ZrSc7As4 (I-42m) by PBEsol => cell volume per atom 19.3 A^3/atom
thallium arsenic selenide (R3m) by OFR2 => cell volume per atom 28.5 A^3/atom; vs lab value: volume 28.50 Å³/atom (diffraction)
Zr3Se5Te (P3m1) by vdW-DF-cx => density of states within about 0.2 eV of the Fermi energy 0.178 states/eV per atom
ScTaP2 (P4/mmm) by r2SCAN => calculated density 7.047 g/cc, average nearest-neighbour interatomic distance 2.556 Å, lattice parameter a 3.643 Å, unit-cell parameter c 5.111 Å, average distance from the Ta site to its 6 nearest neighbors 2.569 Å
Rb2PdSe2 (Immm) by PBEsol => mean electronic dielectric constant ε_∞ 6.453, n_avg (long-wavelength limit, mean over directions) 2.540
BeCu2SiS4 (I-42m) by EV93 => mean electronic dielectric constant ε_∞ 6.712, n_avg (long-wavelength limit, mean over directions) 2.591
ordered Ba0.5Sr0.5Fe2PAs (Amm2) by PET-OMat-S (machine-learned potential) => transverse acoustic velocity v_T in polycrystalline form 2.737 km/s, Debye temperature derived from elastic moduli 343.3 K
Cs2SeI4 (I4/mmm) by r2SCAN (remark: without LO-TO splitting) => ω_max(Γ) 138 cm^-1
ordered Sc0.4In0.2Al0.4N (R3m) by HSE06 => formation energy per atom -1.20 eV per atom
WTi3 (Cmmm) by PBEsol => density of states within about 0.2 eV of the Fermi energy 1.847 states/eV per atom, average band velocity magnitude at E_F 2.361 10⁵ m/s, intraband plasma frequency ω_p (isotropic average) 5.016 eV, orientation-averaged ρλ product 6.135 10⁻¹⁶ Ω m²
InAlMo2O8 (P-3m1) by LDA => mean electronic dielectric constant ε_∞ 3.643, n_avg (long-wavelength limit, mean over directions) 1.909, optical anisotropy Δn (n_e − n_o) -0.087
ordered Cd0.25Hg0.25Zn0.5Se (P-42m), keeping the CdHgZn2S4 lattice by HSE06 => calculated band gap E_g 1.69 eV
lithia (P4_2/mnm), (110) plane strained biaxially by -2.4% by HSE06 => calculated band gap E_g 5.10 eV; vs lab value: unstrained Li2O (Fm-3m): band gap 8.0 eV
SrCu4In (F-43m), on the lattice of CaCu4In by r2SCAN => density of states within about 0.2 eV of the Fermi energy 0.423 states/eV per atom, intraband plasma frequency ω_p (isotropic average) 4.776 eV, orientation-averaged ρλ product 12.74 10⁻¹⁶ Ω m²
ordered Cd0.5Zn0.5S (P3m1) by r2SCAN => cell volume per atom 22.4 A^3/atom
Ga3PAs2 (I-4m2), +2.4% biaxial strain in the (001) plane, other dimensions held by PBE0 => calculated minimum direct band gap 1.800 eV
CsKPdO2 (C2/m), keeping the KRbPdO2 lattice by M08-HX => calculated band gap E_g 6.53 eV
GaBr2I (C2/m) by HSE06+D3 => calculated band gap E_g 3.92 eV
ordered Ge0.75Sn0.25Te (I-42m), keeping the Cd3SnTe4 lattice by PBEsol => minimum optical phonon frequency ω_min at the Γ point (imaginary modes negative) -48.88 cm^-1
TiTaV2Ge2 (P4mm) by PET-OMAD-S (machine-learned potential) => cell volume per atom 14.8 A^3/atom
CoSnCl5F (P1), P = 1 GPa by PBEsol (remark: without LO-TO splitting) => ω_max(Γ) 391 cm^-1
Pb2MgS3 (P-3m1) by rev-vdW-DF2 => compression modulus 64 GPa
Mo2Ru (Fd-3m) by MACE-MPA-0 (machine-learned potential) => formation energy per atom 0.34 eV per atom
Zr5Ag (P4/mmm) by PBEsol (remark: without LO-TO splitting) => ω_max(Γ) 197 cm^-1
AgAu5TaNbS8 (P-4m2) by PET-MAD-S 1.6 (machine-learned potential) => cell volume per atom 25.9 A^3/atom
CaCu2SiSe4 (I-42m), keeping the CaCu2SiS4 lattice by HSEsol (remark: without LO-TO splitting) => ω_max(Γ) 502 cm^-1
BaAgZn2Ga (Imm2), at 4 GPa by HSEsol+SOC => cell volume per atom 20.8 A^3/atom
ordered Zr2As0.25P0.75 (I4mm) by r2SCAN => calculated density 6.570 g/cc, average nearest-neighbour interatomic distance 2.744 Å, lattice parameter a 5.467 Å, unit-cell parameter c 15.18 Å, average distance between As and its 9 nearest neighbours 2.834 Å, average distance between P and its 9 nearest neighbours 2.811 Å
ordered KI0.25Cl0.25Br0.5 (I-4), (001) plane strained biaxially by +2.25% by evGW0@r2SCAN => calculated band gap E_g 7.16 eV
Ca6AgAuIn4 (I4/mmm) by HISS => calculated band gap E_g 0.00 eV
MnCo4Pd (P2/m) by PBEsol (remark: without LO-TO splitting) => ω_max(Γ) 309 cm^-1
NaZr2BiTe2 (R-3m) by TPSS => density of states within about 0.2 eV of the Fermi energy 0.410 states/eV per atom